GAM predicts that AlSc₂N₃ in I4/mmm has a cell volume per atom of 10.8 Å³/atom.
r2SCAN gives AlZn₂PN₄ in I-4 a cell volume per atom of 10.4 Å³/atom.
r2SCAN gives W₂ScB₆ in P6/mmm a cell volume per atom of 8.9 Å³/atom.
r2SCAN+D3(BJ) gives Cd₂RbBO₃Cl₂ in R32 a cell volume per atom of 25.0 Å³/atom.
HSE12s gives ZrNi2 in Fd-3m a cell volume per atom of 13.7 Å³/atom. When ZrNi2 (Fd-3m) is measured, the volume is 13.78 Å³/atom (diffraction).
PBEsol predicts that LaPdGe2Si in I4mm (+1% biaxial strain in the (100) plane) has a cell volume per atom of 19.2 Å³/atom.
PBEsol+D3(BJ) predicts that NaCaLuH6 in P-6 has a cell volume per atom of 10.1 Å³/atom.
PET-OMat-S (machine-learned potential) predicts that B19 PtTi in Pmma (+1.5% [001] uniaxial strain) has a cell volume per atom of 15.8 Å³/atom. Experiment gives unstrained PtTi (Pm-3m) a volume of 16.26 Å³/atom (diffraction).